Computed values

[r2SCAN+U+rVV10] monoclinic CuSi2O5 in #14: formation energy per atom = -2.50 eV atom⁻¹
[PBEsol] hexagonal La3Sb2Te3 in #193: formation energy per atom = -1.28 eV atom⁻¹
[r2SCAN] triclinic Nb4O9(O2) in #1: formation energy per atom = -2.60 eV atom⁻¹
[r2SCAN] monoclinic Ni26Pt5AuSnGe30B in #6: B0 = 147 GPa
[r2SCAN+rVV10] tetragonal MgCdS2(110) in #122: surface energy per unit area = 0.68 J/m²
[HSE06] rhombohedral silver chromium diselenide in #160: calculated Eg = 1.24 eV [measured: band gap 0.5 eV (ordered layered phase, single crystal, optical conductivity from reflectivity)]
[r2SCAN] hexagonal Y5Ge3C(10-12) in #193: surface energy per unit area = 1.08 J/m²
[r2SCAN+rVV10] tetragonal KCu2SiSe4 in #121 (remark: the magnetic order is undecided): net magnetic moment μ = 0.05 μB/atom
[PBEsol] triclinic BaNi2Pt6HgSi8 in #1, interstitial He atom (He_i) (remark: with one Ba atom pushed out of its site): interstitial helium binding energy = -0.23 eV, volume occupied by a single inserted He atom = 1.6 Å^3
[HSE06] BiAs3O6 in P21: formation energy per atom = -1.17 eV atom⁻¹
[PBEsol] orthorhombic molybdenum monocarbide(001) in #71: surface energy per unit area = 2.51 J/m²
[r2SCAN] Pr2Hf2O7 in Fd-3m: formation energy per atom = -3.81 eV atom⁻¹
[r2SCAN] monoclinic Zn3Ga10GeAs14(001) in #5: surface energy per unit area = 0.71 J/m²
[r2SCAN+rVV10] orthorhombic Ba4Ti2O7(O2) in #51: formation energy per atom = -3.15 eV atom⁻¹
[HSE06] triclinic NaTi7V7O24(SO4) in #1: ρ_calc = 3.69 g/cm3, E_hull (compound itself excluded from the hull) = 92 meV per atom
[an estimate of Ce³⁺'s light (PBEsol ΔSCF and a learned potential's force constants, scaled to measurement)] cubic Rb2NaGdH6 in #225 (remark: in a strongly distorted host): predicted energy of the 5d–4f luminescence of Ce³⁺ = 1.73 eV
[r2SCAN] tetragonal Ba2PtScO3(101) in #129: surface energy per unit area = 0.56 J/m²
[r2SCAN] cubic manganese arsenide in #225: elastic shear modulus = 43 GPa, Young's modulus E = 109 GPa
[r2SCAN] orthorhombic NbPt in #51: maximum on-site magnetic moment = 0.39 μB, μ_0M_s = 0.00 T, absolute DOS spin polarization at EF = 0.00 %, energy by which FM order is favored over the best competing order = -5 meV per magnetic atom
[r2SCAN] orthorhombic CoNi(100) in #51, slab: large: *H2O adsorption energy ΔE from r2SCAN = -0.43 eV, *NH3 adsorption energy ΔE from r2SCAN = -0.80 eV, E_ads(H2O) − E_ads(NH3) (r2SCAN) = 0.37 eV
[a learned potential, on a structure that the potential relaxed and DFT didn't] Na3GaN2 in Ibam: mean atomic volume of the structure optimised with a machine-learned potential and not with DFT = 13.62 Å³ per atom, MLIP formation energy (MLIP-relaxed structure, no DFT relaxation) = -0.128 eV atom⁻¹, machine-learned force field energy above the hull of competing phases (MLFF-optimised geometry, not optimised by DFT) = 107 meV per atom
[an optimally tuned hybrid with spin-orbit coupling] rhombohedral CaIn2Se4 in #166: calculated Eg = 1.41 eV
[r2SCAN] Sc3Ru2Si3 in Cmcm: ρ_calc = 5.20 g/cm3, E_hull (compound itself excluded from the hull) = 3 meV per atom, cohesion energy = 5.78 eV atom⁻¹, electronic density of states at the Fermi level N(EF) = 0.36 per eV per atom
[HSE06] monoclinic NaTaMoO6 in #9: cell volume per atom = 14.3 Å³ per atom